| Formula | Symmetry | System | experimental value | Theory | Remark | Result |
|---|---|---|---|---|---|---|
| BaCaZn2Sn2 | Imm2 | - | - | DFT-r2SCAN | doubtful: it includes the strain energy of another functional's geometry | energy of mixing from BaZnSn and CaZnSn in the P63/mmc structure 27.57 meV/atom |
| hexagonal close-packed Ru | - | - | volume 13.57 Å³/atom (diffraction) | EAM (force field) | - | volume 13.6 Å³ per atom |
| AgZn2GaO4 | Fmm2 | - | - | DFT-PBEsol | doubtful: it relaxed to a cell whose proportions differ from the given one's by over 8% | density of states within about 0.4 eV of the Fermi level 0.303 states/eV per atom |
| PbZrO3 | R-3c | - | PbZrO3 (Pbam): refractive index 2.18 (at 589 nm, middle principal value) | DFT-r2SCAN | - | onset of strong absorption (10 per μm) 3.629 eV; reflectance at 589 nm 19.24 %; refractive index at 589 nm 2.563; extinction coefficient at 589 nm 0.000; refractive index at 193 nm 2.466; extinction coefficient at 193 nm 1.808 |
| ordered Hf0.5Zr0.375Ti0.125 | Pmn21 | - | - | r²SCAN+SOC | - | density of states within about 0.4 eV of the Fermi level 0.961 states/eV per atom |
| Zn2TiO4 | Fd-3m | neutral titanium antisite on the zinc site, calculated in a cell of 28 atoms | undoped Zn2TiO4 (cubic inverse spinel, Fd-3m): optical gap 3.56 eV (direct Tauc plot, phase assigned within multiphase powder, diffuse reflectance Tauc plot) | DFT-PBEsol | - | computed widest gap near the Fermi level 2.965 eV; computed gap between filled and empty levels 0.000 eV |
| Rb2ZrCl2I4 | C2/m | Hf substituting for Zr, 1 in 4 | - | DFT-HSE06 | - | lattice constant a 13.20 Å; lattice constant b 8.276 Å; lattice constant c 6.789 Å; mean distance from the doped site to its 2 nearest neighbours 2.425 Å; change in volume per atom 0.330 % |
| PtAu4Ag(0 1 0) slab | Cmc21 | thickness t = 7.4 Å | - | DFT-PBEsol | doubtful: the cells may differ in a second way, such as a distortion that only some of them made, so their differences needn't come from the stated change | work function 5.22 eV |
| V2MoRu3 | P4/mmm | neutral Mo vacancy, 24-atom cell | - | DFT-r2SCAN | - | density of states within about 0.4 eV of the Fermi level 0.987 states/eV per atom |
| CaMnCl4 | P2/m | nanosheet, 1-layer | - | optB86b-vdW+U | - | largest spin moment on one atom 4.605 μB |
| Mn2Co4AlGe | R-3m | - | - | DFT-r2SCAN | - | lattice constant a 4.011 Å; lattice constant c 19.65 Å |
| Cr2GaC MAX phase | - | - | - | mBEEF | - | density of states within about 0.4 eV of the Fermi level 0.764 states/eV per atom |
| ZrTiZnGa(1 0 0) slab | I-4m2 | thickness t = 8.3 Å | - | PET-MAD-S 1.6 (machine-learned potential) | - | surface energy 1.76 J/m² |
| perite (PbBiO2Cl) | - | (1 1 0) surface plane, thickness t = 10.2 Å | PbBiO2Cl (Cmcm): optical gap 2.45 eV (at an unstated temperature, by diffuse reflectance, on a powder) | HSEsol | - | computed band gap 3.25 eV |
| Y3Zr2N4 | P-3m1 | neutral Y vacancy (6-fold site), 36-atom cell | - | DFT (LDA) | - | density of states within about 0.4 eV of the Fermi level 0.466 states/eV per atom |
| Pd3AuSn2Sb6(0001) slab | R-3 | thickness t = 3.8 Å | - | DFT-r2SCAN | - | density of states within about 0.2 eV of the Fermi level 0.382 states/eV per atom |